Formula & Space group & Theory & Result & expt. \\
\hline
hexagonal MoCoP & P-62m & r²SCAN & ε2 at 3 eV excluding the intraband (Drude) term 18; ε2 at 5 eV excluding the intraband (Drude) term 12 & - \\
SrZrO3 & P4mm & r²SCAN & Sr-site Vzz 1.28 ×10²¹ V/m²; EFG asymmetry parameter η at the Sr site 0.00; Sr quadrupolar coupling constant CQ (absolute value) 9.42 MHz; max. NQR freq. (Sr) 1.57 MHz; Zr-site Vzz 0.62 ×10²¹ V/m²; EFG asymmetry parameter η at the Zr site 0.00 & SrZrO3 (Pnma): field gradient asymmetry 0.62 (for Sr, by nuclear magnetic resonance), quadrupole coupling 31.2 MHz (for Sr, for ⁸⁷Sr, by nuclear magnetic resonance) \\
tetragonal Ca3Rh2Au & P4/mmm & r²SCAN & Rh-site Vzz 2.26 ×10²¹ V/m²; EFG asymmetry parameter η at the Rh site 0.00 & - \\
Ti2Rh3Ir3 & Pmmm & r²SCAN & Ti-site Vzz 0.56 ×10²¹ V/m²; EFG asymmetry parameter η at the Ti site 0.97; Ti quadrupolar coupling constant CQ (absolute value) 3.33 MHz; max. NQR freq. (Ti) 0.642 MHz & - \\
orthorhombic Na2TlIrF8 & Cmmm & HSE & calculated Eg^dir 1.63 eV; calculated band gap including spin-orbit coupling 1.33 eV; calculated Eg^dir (with SOC) 1.37 eV & - \\
orthorhombic Cm2PN4 & Pnma & r²SCAN & closest P–N contact distance 1.62 Å; Cm–N nearest-neighbor distance 2.27 Å & - \\
orthorhombic PuIBrCl & Imm2 & r2SCAN+rVV10 & me*[010] 2.8 m0; electron effective mass along a 7.9 m0 & - \\
trigonal ThScZn2Ga2 & P-3m1 & r²SCAN & formation enthalpy -0.59 eV atom⁻¹ & - \\
monoclinic SbS6IF6 & P2/c & r2SCAN+rVV10 & ΔE_hull 7 meV per atom; E_coh 3.25 eV atom⁻¹; mass per unit volume 3.20 g/cm³; SOC-corrected formation energy -1.243 eV atom⁻¹ & - \\
ZnC6H2O4N2·2H2O & P-1 & r2SCAN+rVV10 & mean atomic volume 9.1 Å^3/atom & volume 9.71 Å³/atom (293 K, diffraction) \\
orthorhombic La4Mg5Ge6 & Cmc2_1 & r²SCAN & elastic tensor component C44 41.9 GPa; elastic tensor component C55 47.0 GPa; elastic tensor component C66 53.3 GPa & - \\
trigonal SrNpVO6 & P312 & r²SCAN & magnetic polarization J 0.18 T & - \\
orthorhombic BaPdPuSe3 & Cmcm & r2SCAN+rVV10 & calculated band gap including spin-orbit coupling 0.00 eV & - \\
cubic Y6Mg23Ru & Fm-3m & r²SCAN & average Bader volume of Y 21.1 Å³; average Bader volume of Mg 24.6 Å³; average Bader volume of Ru 38.5 Å³ & - \\
trigonal GaPaSnO6 & P-31c & r²SCAN & E(VB) − E(VB−1) 0.13 eV & - \\
triclinic C11H9F2NO2 & P-1 & r2SCAN+rVV10 & elastic tensor component C45 2.2 GPa; elastic tensor component C46 -1.8 GPa; elastic tensor component C56 -0.1 GPa & - \\
cubic YPd4In & F-43m & r²SCAN & ε2 at 3 eV excluding the intraband (Drude) term 9.9; ε2 at 5 eV excluding the intraband (Drude) term 7.6 & - \\
huntite-type erbium iron borate & R32 & r2SCAN+U & average Bader volume of Er 13.2 Å³; average Bader volume of Fe 7.6 Å³; average Bader volume of B 1.5 Å³; average Bader volume of O 13.0 Å³ & - \\
monoclinic C13H13NO2S & P2_1 & r2SCAN+rVV10 & number of 2p electrons per carbon atom in filled states 2.8; C 2p-band center vs. VBM (occupied states) -5.24 eV; number of 1s electrons per hydrogen atom in filled states 0.7; H 1s-band center vs. VBM (occupied states) -6.09 eV; number of 2p electrons per oxygen atom in filled states 4.4; O 2p-band center vs. VBM (occupied states) -4.90 eV & - \\
monoclinic Sc3Rh7P4 & C2/m & r²SCAN & bulk modulus 194 GPa & - \\
orthorhombic IrPSe & Pca2_1 & r²SCAN & Bader partial charge averaged over Ir sites 0.04 e; Bader partial charge averaged over P sites 0.21 e; Bader partial charge averaged over Se sites -0.25 e & - \\
monoclinic Ca3Ni2Zn4 & C2/m & r²SCAN & bandwidth of hyperbolic dispersion 0.00 eV; mean imaginary dielectric constant ε₂ due to interband transitions at wavelengths of 800 to 2500 nm 36 & - \\
tetragonal DyIr2Si2 & I4/mmm & r²SCAN & unscreened plasma frequency 4.51 eV; square root of the mean-square Fermi velocity 5.80 ×10⁵ m/s; λ × ρ0 16.5 ×10⁻¹⁶ Ω m²; lowest Drude plasma frequency 3.90 eV; plasma frequency along the direction where it is highest 5.53 eV; resistivity scaling figure of merit ρλ for the best axis 11.8 ×10⁻¹⁶ Ω m² & - \\
Cs4TlF5 & I4 & r²SCAN & effective mass of electrons in the (001) plane 1.7 m0; effective mass of electrons along the crystallographic c axis 2.1 m0 & - \\